First-principles data

CdHgZnSe3 (Imm2) by Stillinger-Weber (force field) (remark: without LO-TO splitting) → highest phonon wavenumber at q = 0 (without LO–TO splitting) 307 cm-1
As3Ga8P4Sb (P3m1, #156) by AM05 → average volume per atom 22.1 Å³/atom
HfP2Sc (R-3m, #166) by DFT (PBEsol) → ΘD (elastic) 438.3 K
Cd2Nb (P6/mmm, #191) by HISS+SOC → lowest optical-branch frequency at the BZ center (negative for an imaginary mode) 43.54 cm-1
BiNi6V (P4/mmm, #123), (001) biaxial strain, ε = -1% by N12 (remark: doubtful: the average over energy may be far from the value at the Fermi level itself, and can even change the other way) → density of states N(E) averaged over approximately EF ± 0.2 eV 0.795 states/eV per atom
ZnZrF6 (R-3) by optB88-vdW (remark: doubtful: it relaxed to a cell whose proportions differ from the given one's by over 8%) → average volume per atom 13.7 Å³/atom
CaN12Sr (F222, #22) by rev-vdW-DF2 → ΘD (elastic) 363.1 K
Cl5Cs2ISn (I4mm, #107) by hybrid DFT (HSE06) (remark: without LO-TO splitting) → highest phonon wavenumber at q = 0 (without LO–TO splitting) 299 cm-1
GeO6Sr2Ti (Fm-3m, #225) by DFT (PBEsol) → formation energy per atom -2.82 eV/atom
CdO (R3m, #160) by HSEsol → average volume per atom 15.8 Å³/atom [experiment: CdO (Fm-3m): volume = 12.95 Å³/atom (diffraction)]
Br8TiZr (P2, #3) by optB88-vdW → formation energy per atom -1.67 eV/atom
AsLaPt (P-6m2, #187) by DFT (r2SCAN) → basal-plane ρλ 40.02 10⁻¹⁶ Ω m², ρλ product along [001] 33.40 10⁻¹⁶ Ω m²